Simulation summary

| crystal | space group | case | functional | remark | result | measured |
|---|---|---|---|---|---|---|
| As4GeIn2Zn | I-42m | - | DFT-PBEsol | - | cell volume per atom 25 A^3/atom | - |
| N2TiZn | I41/amd | - | PET-MAD-S 1.6 (machine-learned potential) | - | formation energy from the elements -1.0 eV atom⁻¹ | - |
| RuNiCu5Al | Pmm2 | at 2 GPa | DFT-r2SCAN | - | calculated energy gap 0.0 eV | - |
| GaS | R-3m | +1.2% uniaxial strain along [11-20] | HSE06+D3 | - | calculated min. direct gap 2.537 eV; hole conductivity effective mass (directional harmonic mean) 0.490 mₑ; E_strained − E_unstrained 1.519 meV atom⁻¹; stress along the uniaxial loading direction (positive for tension) 1.459 GPa | GaS (3-layer polytype, R-3m): band gap = 2.55 eV (film, room-temperature photoluminescence) |
| AlB2Mn2 MAB phase | - | - | DFT-PBEsol | - | total magnetic moment per atom 0.1 μB/atom | - |
| Hf2Mo | C2/m | - | SevenNet-l3i5 (machine-learned potential) | doubtful: it relaxed to a cell whose proportions differ from the given one's by over 8%; without LO-TO splitting | top zone-centre optical mode 242 1/cm | - |
| CrHfNaTe4 | Cm | ferromagnetic (001) sheets with alternating magnetization | HISS | - | total magnetic moment per atom 0.0 μB/atom | - |
| HfN4Sc3 | Cmmm | -3% strain along the [001] axis, no transverse cell relaxation | TM | - | DOS within ~0.2 eV of EF 0.137 states/eV per atom | - |
| CaMn2Te4Tl2 | C2/m | - | DFT-PBEsol | - | formation energy from the elements -0.5 eV atom⁻¹ | - |
| Pd8TeSe | C2 | - | DFT-r2SCAN | - | d_min(Se–first shell) 2.404 angstrom; longest center-to-vertex distance in the Se coordination polyhedron 2.668 angstrom | - |
| HfSn2S6 | - | sheet, +4.8% biaxial strain in its plane | HSE06@PBE | - | calculated energy gap 1.9 eV | - |
| KNp2S6 | Immm | - | SevenNet-l3i5 (machine-learned potential) | - | lowest zone-center optical phonon frequency (negative if imaginary) 49.34 1/cm | - |